At the r2SCAN+rVV10 level, La2Ru2I in R-3m, rhombohedral (remark: the magnetic order is undecided) shows a largest atom-resolved magnetic moment of 0.65 μB, a saturation magnetisation μ_0M_s of 0.11 T, an absolute value of the spin polarization at E_F of 15 % and an energy of the lowest non-ferromagnetic order relative to the ferromagnetic state of 0.0 meV per magnetic atom.

According to r2SCAN+U, CaFeO3 in Pnma has a largest atom-resolved magnetic moment of 3.65 μB, a saturation magnetisation μ_0M_s of 0.87 T, an absolute value of the spin polarization at E_F of 100 % and an energy of the lowest non-ferromagnetic order relative to the ferromagnetic state of 15 meV per magnetic atom. As measured, it has an ordered moment of 3.5 μB (for Fe, the larger of two Fe moments, in a spiral model, at 15 K, by neutron diffraction, on a powder).